DFT results

Mo2Cu3Ni in P-6m2, on the lattice of Mo2Ru3Ni; DFT-r2SCAN (remark: without LO-TO splitting); highest optical phonon frequency at Γ 254 cm^-1
Sc$_{2}$PdAg in Fm$\bar{3}$m; DFT-PBEsol; elastic modulus C$_{44}$ 42.27 GPa; Poisson's ratio from the Hill-averaged bulk and shear moduli 0.353; isotropic aggregate V$_{P}$ 4.749 km s⁻¹; isotropic aggregate V$_{S}$ 2.265 km s⁻¹; Debye temperature Θ$_{D}$ from the average sound velocity 287.7 K
VSiC$_{2}$ in R3m; r²SCAN+SOC; calculated E$_{gap}$ 0.00 eV
NbCo$_{2}$Al$_{3}$ in P4/mmm; DFT (LDA); volume per atom 12.7 Å³/atom
vanadium aluminium carbide MAX phase in P6$_{3}$/mmc, ε_[11$\bar{2}$0] = -2%, uniaxial; DFT (LDA); density of states N(E) averaged over approximately E$_{F}$ ± 0.2 eV 0.536 states/eV per atom; strain energy 5.141 meV per atom; uniaxial stress σ (positive in tension) -6.965 GPa
Ru2GaAl in P4/mmm; vdW-DF-cx (remark: without LO-TO splitting); highest optical phonon frequency at Γ 327 cm^-1
ordered Al$_{0.5}$Ga$_{0.5}$O in Imm2; DFT-PBEsol; static dielectric constant κ 10.8
MgInAlO$_{4}$ in R3m; r²SCAN+rVV10; hole effective mass (harmonic mean over directions) 2.541 mₑ
Al$_{2}$TeSe$_{4}$ in I4/m, ε_[110] = -2%, uniaxial; SOGGA; volume per atom 23.9 Å³/atom
Si$_{2}$Te in Cmcm, under 2 GPa pressure; DFT-HSE06; density of states N(E) averaged over approximately E$_{F}$ ± 0.2 eV 0.044 states/eV per atom
Fe2NiGa in F-43m, on the lattice of Fe2NiSi; PBEsol+DMFT; calculated E$_{gap}$ 0.00 eV
BeCdHgS$_{3}$ in Cm; DFT-r2SCAN; enthalpy of formation -0.71 eV per atom
BeCd$_{3}$S$_{2}$Te$_{2}$ in Fmm2; DFT-PBEsol; lowest Γ-point phonon frequency excluding acoustic modes (imaginary reported as negative) 45.29 cm^-1
ε-bismuth sesquioxide, (100)-plane biaxial strain: +3%, cell clamped out of plane; DFT-HSE06; calculated direct gap E$_{g}$,dir 3.307 eV; strain energy 9.427 meV per atom; mean in-plane stress σ$_{∥}$ (positive = tensile) 2.401 GPa [observed: unstrained Bi2O3 (β, tetragonal, P-421c): band gap = 2.58 eV]
KAlSeTe in I2$_{1}$2$_{1}$2$_{1}$, constrained to the AgAlSeTe lattice; DFT-PBEsol (remark: without LO-TO splitting); highest optical phonon frequency at Γ 405 cm^-1
L12 Mn3Ge in Pm-3m; DFT-r2SCAN; magnetic moment 2.34 μB per atom [observed: Mn3Ge (D0_22, I4/mmm): saturation moment per atom = 0.23 μB (298 K, composition Mn3.4Ge)]
PbZnCd2Se2Te2 in Cm; OFR2; enthalpy of formation -0.49 eV per atom
MgLa$_{2}$SiO$_{6}$ in I4/m, biaxial ε$_{∥}$ = -2.4%, (001) plane; mBEEF; volume per atom 10.7 Å³/atom
hexagonal InFeO3 in P63/mmc, at 3 GPa; DFT-PBEsol (remark: not the ground state; doubtful; without LO-TO splitting); highest optical phonon frequency at Γ 688 cm^-1
ScTaN$_{2}$O in Pmc2$_{1}$; HLE17; electron effective mass m* 0.86 mₑ
Hf2N2Se in P63/mmc, -0.75% biaxial strain in the (0001) plane; PET-OMat-S (machine-learned potential); lowest Γ-point phonon frequency excluding acoustic modes (imaginary reported as negative) 51.58 cm^-1
FeMn$_{2}$CoAl$_{2}$ in I4/mmm; r²SCAN+rVV10; enthalpy of formation -0.22 eV per atom
MgRuAl in Pmmm; DFT-HSE06; enthalpy of formation -0.37 eV per atom
PtNi in R$\bar{3}$m, biaxial ε$_{∥}$ = +1%, (11$\bar{2}$0) plane; DFT-HSE06; calculated E$_{gap}$ 0.00 eV [observed: unstrained Pt0.5Ni0.5 (alloy, disordered fcc, Fm-3m): band gap = 0 eV (a metal, no gap)]
Y$_{3}$PdAl$_{3}$Ge$_{2}$ in P$\bar{6}$2m; MACE-MPA-0 (machine-learned potential); bulk modulus B$_{0}$ 81 GPa
PbZn$_{3}$S$_{3}$Te in P3m1, constrained to the HgZn$_{3}$S$_{3}$Te lattice; r²SCAN+rVV10; calculated direct gap E$_{g}$,dir 1.325 eV
Rb<sub>2</sub>Ca<sub>2</sub>PAs in P4mm, No. 99; vdW-DF3-opt1; calculated direct gap E$_{g}$,dir 1.639 eV
Ba2Tl2O5 in Ima2, +1.2% biaxial strain in the (001) plane; PET-MAD-S 1.6 (machine-learned potential); lowest Γ-point phonon frequency excluding acoustic modes (imaginary reported as negative) -128.9 cm^-1
famatinite (Cu$_{3}$SbS$_{4}$); DFT (LDA); density of states N(E) averaged over approximately E$_{F}$ ± 0.4 eV 0.296 states/eV per atom
CuInS$_{2}$ (copper indium disulfide) in R3m; DFT-PBEsol; enthalpy of formation -0.46 eV per atom [observed: CuInS2 (I-42d): formation enthalpy = -222 kJ/mol (give or take 0.034, from 902 to 1,110 K, by Knudsen-cell mass spectrometry)]
CaCuO$_{2}$ in C2/m, constrained to the CaAuO$_{2}$ lattice; vdW-DF2; highest Γ-point phonon frequency of the simulation cell 461.5 cm^-1
TaCoNi2 in Fmmm; DFT-r2SCAN; lattice parameter a 5.041 Å; lattice parameter b 5.043 Å; length of lattice vector c 7.492 Å; density 12.46 g/cm^3; mean nearest-neighbor separation 2.520 Å; average bond length from Co to its 12 closest atoms 2.564 Å